DFT results

* Cs₂SI₄ (I4/mmm): r2SCAN meta-GGA (remark: doubtful) hole eff. mass (directional harmonic avg.) 4.571 mₑ
* FrRbKNaOBr₂ (Imm2): rMS-RPBEl cell volume per atom 37 Å³ per atom
* Ba2ScSbO6 (Fm-3m): DFT (PBEsol) calculated band-gap energy 3.5 eV [observed: band gap = 4.2 eV (powder, diffuse reflectance)]
* Zr2Si2TeSe (P4mm): HSE06 hybrid DFT minimum optical phonon frequency ω_min at the Γ point (imaginary modes negative) 88.42 1/cm
* NiCo₂Cd₃ (P4/mmm), constrained to the NiCo₂Al₃ lattice: DFT (PBEsol) minimum optical phonon frequency ω_min at the Γ point (imaginary modes negative) 150.2 1/cm
* Ti₂GeC (R3m): DFT-LDA cell volume per atom 13 Å³ per atom
* MgCuP (P63mc): DFT (PBEsol) C13 58.24 GPa, C33 118.5 GPa, C44 51.21 GPa, Hill-averaged Poisson ratio 0.302, polycrystalline longitudinal sound velocity 5.905 km s⁻¹, transverse acoustic velocity vT in polycrystalline form 3.146 km s⁻¹
* BeZnTeSe (Pmc2₁): PBEsol+D3(BJ) (remark: doubtful: it includes the strain energy of another functional's geometry) E_f -0.4 eV per atom